## NiCuSn4 (P4/mmm), +3.6% shear strain between [110] and [001]
AM05 results
remark: doubtful
strain energy per atom: 2.348 meV per atom

## gahnite (zinc aluminate), under uniaxial strain of -2.25% in the [111] direction
PBEsol results
remark: without LO-TO splitting
maximum zone-center phonon frequency (no LO-TO splitting): 763 cm^-1
experiment: unstrained ZnAl2O4 (Fd-3m): highest zone-centre phonon = 758 cm⁻¹ (single crystal, Raman)

## BeHF (I2₁2₁2₁)
PBEsol results
atomic volume: 10.5 Å3/atom

## MoRu₄Co (R3), (0001) biaxial strain, ε = -0.8%
HSE06 results
atomic volume: 13.0 Å3/atom